With r²SCAN, we obtain for Sn2GeSeTe2 in #156 an electron effective mass of 0.30 m_0. With r²SCAN, we obtain for Zr3Ni4Ge4 in Immm an E_form of -0.8 eV atom⁻¹. As measured, CoCr0.25Ga0.75 (alloy) at ambient pressure has a saturation moment per atom of 0.35 μB (0 K, quenched, bulk magnetic measurements). Calculations on CrCo4Ga3 in P4/mmm (at 12 GPa) with r²SCAN yield a net magnetic moment μ of 0.5 μB/atom. Calculations on Ba2CdF6 in I4/mmm (on the lattice of Ba2MgF6) with PBEsol yield a VRH shear modulus G of 28.20 GPa, an E_Hill of 77.21 GPa, an elastic stiffness coefficient c11 of 248.3 GPa, an elastic stiffness coefficient c12 of 66.11 GPa and an elastic stiffness coefficient c13 of 70.74 GPa. Calculations on simple cubic As with HSE06 yield a N(E) within ~0.2 eV of EF of 0.349 states/eV per atom and a ⟨vF⟩ of 18.91 10⁵ m/s. With r²SCAN, we obtain for Hg2Mg4S3Se3 in #156 an electron effective mass of 0.17 m_0. With mBJ, we obtain for gamma-Ge3N4 a theoretical lowest direct band-gap energy E_dir of 3.651 eV. Calculations on Ba3C in #67 (fixed Ba3O cell) with r²SCAN yield a nearest-neighbor distance averaged over all atoms of 3.113 angstrom and an average distance from the C site to its 4 nearest neighbors of 2.629 angstrom. With HSE06, we obtain for Pb2MgSTeSe in #8 a theoretical lowest direct band-gap energy E_dir of 0.849 eV. With MACE-MPA-0 (machine-learned potential), we obtain for Ti3V2Cr3 in Immm a V/N of 14 A^3/atom. Calculations on ordered In0.8Ga0.2P0.8As0.2 in #119 with HSE06 yield a theoretical energy band gap of 1.4 eV. In experiments on FePd3 (Pm-3m), a = 3.849 Å. Calculations on L12 FePd3 with PBEsol yield a cell length a of 3.831 angstrom, a calculated density of 11.07 g cm⁻³, a nearest-neighbor distance averaged over all atoms of 2.709 angstrom, a shortest Pd–X distance (X in the first shell) of 2.709 angstrom and a first-shell Pd bond distance (max.) of 2.709 angstrom.